Simulation summary

Within DFT (r2SCAN), tetragonal Hf2LaNaO6 [P4/mmm] is found to have a volume of 13.5 Å³ per atom.
Experiment gives PdSn4 (Ccce) a volume of 23.55 Å³/atom (diffraction). Within PET-MAD-S 1.6 (machine-learned potential), orthorhombic PdSn4 [Ccce] is found to have a volume of 24.2 Å³ per atom.
As measured, GaO4P (P3121) has a formation enthalpy of -1413 kJ/mol (trigonal). alpha-GaO4P [P3121] was studied in WC (remark: doubtful: it includes the strain energy of another functional's geometry), where its formation energy equals -2.07 eV per atom.
Within TPSS, hexagonal AuCd [P-6m2] (remark: doubtful: it includes the strain energy of another functional's geometry) is found to have an energy relative to the Pmma structure of 71.30 meV/atom.